Measurements on unstrained Mn0.50Zn0.50 (alloy, β1, CsCl type, Pm-3m) find an ordered moment of 3.4 μB (for Mn, canted, total Mn moment, neutron diffraction). We ran DFT-PBE on B2 MnZn (space group No. 221) (-3.6% (001) biaxial strain, out-of-plane dimension fixed) and found that its near-Fermi-level density of states (DOS, window half-width ≈ 0.4 eV) is 0.633 states/eV per atom, its maximum site-projected spin moment is 3.185 μB and its average of the two in-plane principal stresses (tension taken as positive) is -8.559 GPa. Experiment gives ScN (Fm-3m) an electronic permittivity of 8.3 (film, spectroscopic ellipsometry) and a refractive index of 2.46. We ran DFT-r2SCAN on h-ScN (space group P63/mmc) and found that its lowest zone-centre optic mode frequency (negative when imaginary) is 263.2 cm-1, its mean high-frequency relative permittivity is 6.968 and its long-wavelength index of refraction (isotropic average) is 2.640. We ran PET-OMat-S (machine-learned potential) on ScZnGe (space group No. 189) and found that its C44 is 50.43 GPa, its isotropic Poisson ratio (VRH) is 0.311, its vL (polycrystal) is 4.850 km/s, its transverse sound velocity vt of the polycrystalline aggregate is 2.538 km/s and its elastic Debye temperature θD is 323.7 K. In the lab, LiNbO3 (R3c) shows a volume of 10.55 Å³/atom (diffraction). We ran PET-MAD-S 1.6+D3(BJ) (machine-learned potential) on ferroelectric LiNbO3 and found that its volume is 10.4 Å^3/atom. In the lab, unstrained Fe5Si3 (D8_8 (Mn5Si3 type), P63/mcm) shows a saturation moment per atom of 0.606 μB (0 K). When Fe5Si3 (space group No. 193) (-3.6% (0001) biaxial strain, out-of-plane dimension fixed) is calculated with DFT-r2SCAN, the net magnetic moment μ is 0.99 Bohr magnetons per atom. When Heusler MnRu2Si is calculated with SCAN (remark: not the ground state), the near-Fermi-level density of states (DOS, window half-width ≈ 0.2 eV) is 0.529 states/eV per atom, the mean Fermi velocity ⟨vF⟩ is 3.366 10⁵ m/s, the electron spin polarization in an energy window around EF is 93.74 % and the maximum site-projected spin moment is 3.143 μB. When Ho2CoGe2 (space group No. 12) is calculated with DFT-PBE, the volume is 19.6 Å^3/atom. In experiments on FeCo2Si (Fm-3m), the saturation moment per atom is 1.49 μB (bulk). When FeCo2Si (space group Fm-3m) is calculated with LAK, the net magnetic moment μ is 1.50 Bohr magnetons per atom. Experiment gives V2N (P-31m) a density of 5.99 g/cm³ (hexagonal, theoretical density) and a = 4.917, c = 4.568 Å (β). We ran DFT-PBEsol on β-V2N (space group No. 162) and found that its crystal density is 6.296 g/cm^3, its average distance from each atom to its closest neighbor is 1.972 Å, its a-axis length is 4.852 Å, its unit-cell parameter c is 4.497 Å and its mean bond length between the V site and its 3 nearest neighbours is 1.973 Å. We ran DFT-PBEsol on CuAu-ordered AlGaN2 (space group No. 115) (ε_biax = -2% in the (001) plane) and found that its a-axis length is 3.080 Å, its unit-cell parameter c is 4.519 Å, its crystal density is 4.833 g/cm^3, its average distance from each atom to its closest neighbor is 1.897 Å, its minimum distance from Al to its nearest neighbors is 1.884 Å and its maximum first-shell Al–neighbour separation r_max is 1.884 Å. We ran PET-OMat-S (machine-learned potential) on Ti4NiP (space group No. 124) (ε_biax = -0.75% in the (100) plane) and found that its volume is 14.6 Å^3/atom. Experimentally, MoB2 (P6/mmm) has a volume of 8.27 Å³/atom (diffraction). We ran PET-OMAD-S (machine-learned potential) on MoB2 (space group No. 194) and found that its volume is 9.3 Å^3/atom. We ran PET-OMat-S (machine-learned potential) on KCdI3 (space group No. 221) and found that its volume is 43.1 Å^3/atom. Measurements on MgZnO2 (alloy, P63mc) find a band gap of 4.5 eV (film). When MgZnO2 (space group Amm2) is calculated with DFT-PBE, the theoretical lowest direct bandgap is 2.717 eV. When AsTaO4 (space group Cmmm) is calculated with DFT-PBEsol, the a-axis length is 6.731 Å, the unit-cell edge length b is 6.898 Å, the unit-cell parameter c is 3.107 Å, the crystal density is 7.364 g/cm^3, the average distance from each atom to its closest neighbor is 2.004 Å and the minimum distance from Ta to its nearest neighbors is 1.963 Å. We ran DFT-PBE on BiAlO3 (space group C2/m) and found that its reciprocal of the direction-averaged inverse hole effective mass is 0.828 m0. We ran DFT-PBE on Ru2PtNi (space group P4/mmm) (on the lattice of Fe2PtNi) and found that its net magnetic moment μ is 0.00 Bohr magnetons per atom. When NiAgCu2 (space group P2/m) is calculated with EAM (force field), the modulus of rigidity (Hill average) is 22.67 GPa, the Hill Young's modulus EH is 63.80 GPa, the isotropic Poisson ratio (VRH) is 0.407, the vL (polycrystal) is 3.977 km/s, the transverse sound velocity vt of the polycrystalline aggregate is 1.575 km/s and the elastic Debye temperature θD is 224.0 K. When TiHf (space group R-3m) is calculated with DFT-PBE, the theoretical energy band gap is 0.00 eV. In the lab, unstrained HgSe (F-43m) shows a highest zone-centre phonon of 132 cm⁻¹ (far-infrared reflectivity). When cinnabar-type HgSe (space group No. 154) (ε_biax = +1.5% in the (0001) plane) is calculated with PBE+D3(BJ) (remark: without LO-TO splitting), the highest optical phonon frequency at Γ is 211 cm-1. Experiment gives NiFe (alloy, Fm-3m) a saturation moment per atom of 1.64 μB (magnetic induction). We ran DFT-r2SCAN on tetrataenite (NiFe) and found that its net magnetic moment μ is 1.79 Bohr magnetons per atom. We ran DFT-PBE on YTe (space group No. 187) (ε_biax = +1.5% in the (0001) plane) and found that its near-Fermi-level density of states (DOS, window half-width ≈ 0.2 eV) is 1.384 states/eV per atom, its mean Fermi velocity ⟨vF⟩ is 2.615 10⁵ m/s, its ΔE vs. the undeformed cell is 3.750 meV per atom and its average of the two in-plane principal stresses (tension taken as positive) is 1.419 GPa. As measured, unstrained BaBr2 (Pnma) has a bulk modulus of 38.6 GPa. When BaBr2 (space group No. 189) (same cell size and shape as BaCl2) is calculated with PET-OMAD-S (machine-learned potential), the compression modulus is 61 GPa. We ran DFT-r2SCAN on W2Mo (space group No. 67) and found that its volume is 15.9 Å^3/atom. When Pb4SnS4Te (space group No. 160) (uniaxial strain ∥ [010]: +3%) is calculated with DFT (LDA), the ΔE vs. the undeformed cell is 4.592 meV per atom and the uniaxial stress σ (positive in tension) is 1.903 GPa. When TaWN2 (space group No. 25) (ε_biax = -3% in the (100) plane) is calculated with PET-OMat-S (machine-learned potential), the ΔE vs. the undeformed cell is 41.64 meV per atom and the average of the two in-plane principal stresses (tension taken as positive) is -21.67 GPa. We ran DFT-PBEsol on KHP2O6 (space group No. 155) and found that its crystal density is 4.114 g/cm^3, its average distance from each atom to its closest neighbor is 1.796 Å, its a-axis length is 4.763 Å, its unit-cell parameter c is 12.21 Å and its mean bond length between the K site and its 3 nearest neighbours is 2.235 Å. When Mg3Zn3W2N8 (space group No. 6) (ε_biax = -1.5% in the (001) plane) is calculated with DFT-PBEsol (remark: doubtful), the reciprocal of the direction-averaged inverse hole effective mass is 1.401 m0. When WGeSi (space group No. 107) (ε_biax = -3% in the (001) plane) is calculated with DFT-PBEsol, the volume is 13.5 Å^3/atom. When BaAlSi (space group No. 187) (ε_biax = -0.5% in the (0001) plane) is calculated with AM05, the volume is 26.8 Å^3/atom. When a 2D slab of HfZrS4 (biaxially strained in plane by +3%) is calculated with DFT-r2SCAN, the average distance from each atom to its closest neighbor is 2.572 Å, the thickness between the outermost atoms is 2.784 Å, the minimum distance from Zr to its nearest neighbors is 2.589 Å and the maximum first-shell Zr–neighbour separation r_max is 2.599 Å. We ran DFT-PBEsol on InGaNSb (space group No. 156) (ε_biax = +0.5% in the (0001) plane) (remark: doubtful) and found that its mean Fermi velocity ⟨vF⟩ is 4.305 10⁵ m/s.